{"formula": "SiGe", "sg": "#187", "xc": "DFT (PBEsol)", "elastic Debye temperature [K]": 449.4}
{"formula": "TaPt2Al", "sg": "#123", "xc": "DFT (PBEsol)", "elastic Debye temperature [K]": 275.4}
{"formula": "AlSb", "sg": "#216", "xc": "DFT (PBEsol)", "volume [Å³/atom]": 29, "expt.": "volume = 28.86 Å³/atom (diffraction)"}
{"formula": "Hf2TiCN2", "sg": "P-3m1", "xc": "DFT (PBEsol)", "theoretical band gap [eV]": 0.0}
{"formula": "In2PN", "sg": "R3m", "xc": "DFT (PBE)", "volume [Å³/atom]": 21}
{"formula": "HfZn3", "sg": "#225", "xc": "RPBE", "volume [Å³/atom]": 17}
{"formula": "In2GaN3", "sg": "#164", "case": "+2% (0001) biaxial strain", "xc": "DFT (PBEsol)", "elastic constant C33 [GPa]": 350.4, "elastic constant C44 [GPa]": 96.73, "energy relative to the unstrained cell [meV/atom]": 11.07, "mean in-plane stress, positive in tension [GPa]": 7.926, "Poisson's ratio (Hill average)": 0.343, "longitudinal speed of sound in a polycrystal [km/s]": 5.530}
{"formula": "MgPbSnSe3", "sg": "#156", "xc": "PET-OMAD-S (machine-learned potential)", "bulk modulus [GPa]": 53}
{"formula": "Y2MgB6", "sg": "#166", "xc": "DFT (PBEsol)", "density [g/cm³]": 4.422, "mean distance to the nearest neighbour [Å]": 2.075, "lattice constant a [Å]": 5.532, "lattice constant c [Å]": 11.35, "mean distance from Y to its 12 nearest neighbours [Å]": 2.646, "mean distance from Mg to its 12 nearest neighbours [Å]": 2.633}
{"formula": "D022 TiAl3", "sg": "I4/mmm", "case": "+1.6% uniaxial strain along [001], other dimensions held", "xc": "DFT (PBEsol)", "lowest optical phonon at the zone centre (negative if imaginary) [cm⁻¹]": 194.3, "resistivity from phonons at 300 K (in the basal plane) [μΩ cm]": 9.536, "resistivity from phonons at 300 K (along c) [μΩ cm]": 10.74, "electron-phonon coupling constant λ": 0.160, "electrons' mean free path at 300 K [nm]": 15.66, "expt.": "TiAl3 (I4/mmm): resistivity = 20 μΩ cm (film, approximate value)"}
{"formula": "AlB2-type MgB2", "sg": "P6/mmm", "xc": "DFT (PBEsol)", "elastic constant C33 [GPa]": 276.4, "elastic constant C44 [GPa]": 76.24, "Poisson's ratio (Hill average)": 0.178, "longitudinal speed of sound in a polycrystal [km/s]": 10.88, "transverse speed of sound in a polycrystal [km/s]": 6.809, "elastic Debye temperature [K]": 1055, "expt.": "Poisson's ratio = 0.183 (ceramic, resonant ultrasound spectroscopy), Debye temperature = 1050 K (fitted between 20 and 50 K, from the heat capacity's T³ term, on a powder)"}
{"formula": "InAl2N3", "sg": "#119", "case": "-4.5% biaxial (001) strain at constant perpendicular cell length", "xc": "HSE06@PBE", "theoretical smallest direct gap [eV]": 3.381}
{"formula": "rock-salt YS", "case": "+1.6% (001) biaxial strain", "xc": "LDA (VWN)", "density of states within about 0.2 eV of the Fermi level [states/eV per atom]": 0.450, "mean Fermi velocity [10⁵ m/s]": 8.746}
{"formula": "NbWRhAl", "sg": "#99", "xc": "r2SCAN meta-GGA", "density of states within about 0.2 eV of the Fermi level [states/eV per atom]": 0.726, "mean Fermi velocity [10⁵ m/s]": 3.102, "Drude plasma energy (mean over directions) [eV]": 4.162, "Drude plasma energy (in the basal plane) [eV]": 4.643, "Drude plasma energy (along c) [eV]": 2.976, "resistivity times mean free path, ρλ (mean over directions) [10⁻¹⁶ Ω m²]": 11.15}
{"formula": "AlIn3P4", "sg": "P-43m", "xc": "DFT (PBE)", "energy of mixing from InP and AlP in the F-43m structure [meV/atom]": 11.73}
{"formula": "rock-salt SrS", "sg": "#225", "xc": "DFT (PBE)", "volume [Å³/atom]": 28, "expt.": "volume = 27.26 Å³/atom (diffraction)"}
{"formula": "C15 LaRh2", "xc": "r2SCAN meta-GGA", "shear modulus (Hill average) [GPa]": 48.51, "Young's modulus (Hill average) [GPa]": 131.0, "elastic constant C11 [GPa]": 188.0, "elastic constant C12 [GPa]": 125.2, "elastic constant C44 [GPa]": 64.95, "Poisson's ratio (Hill average)": 0.351}
{"formula": "CoCuIn2", "sg": "#225", "xc": "DFT (PBEsol)", "lowest optical phonon at the zone centre (negative if imaginary) [cm⁻¹]": 107.1}
{"formula": "AlB2-type YB2", "sg": "#191", "case": "-1.2% (0001) biaxial strain", "xc": "DFT (PBEsol)", "density of states within about 0.2 eV of the Fermi level [states/eV per atom]": 0.338, "mean Fermi velocity [10⁵ m/s]": 6.043, "Drude plasma energy (mean over directions) [eV]": 5.404, "Drude plasma energy (in the basal plane) [eV]": 5.664, "Drude plasma energy (along c) [eV]": 4.845, "resistivity times mean free path, ρλ (mean over directions) [10⁻¹⁶ Ω m²]": 10.69}
{"formula": "Mo2TaWN2", "sg": "#99", "xc": "DFT (PBEsol)", "formation energy [eV/atom]": -0.6}
{"formula": "tetragonal PtS", "case": "+0.5% axial strain in the [001] direction", "xc": "GFN1-xTB (tight binding)", "remark": "doubtful: it relaxed to a cell whose proportions differ from the given one's by over 8%", "volume [Å³/atom]": 19, "expt.": "unstrained PtS (P42/mmc): volume = 18.36 Å³/atom (diffraction)"}
{"formula": "ZnAl2Se4", "sg": "I-4", "xc": "DFT (PBEsol)", "shear modulus (Hill average) [GPa]": 25.67, "Young's modulus (Hill average) [GPa]": 64.15, "elastic constant C11 [GPa]": 62.68, "elastic constant C12 [GPa]": 30.16, "elastic constant C13 [GPa]": 33.45, "elastic constant C33 [GPa]": 65.09}
{"formula": "cubic SrF2", "sg": "Fm-3m", "case": "at 15 GPa", "xc": "DFT (PBEsol)", "volume [Å³/atom]": 14, "expt.": "SrF2 (Fm-3m) at ambient pressure: volume = 15.54 Å³/atom (diffraction)"}
{"formula": "zinc-blende GaSb", "sg": "F-43m", "xc": "MS2", "volume [Å³/atom]": 28}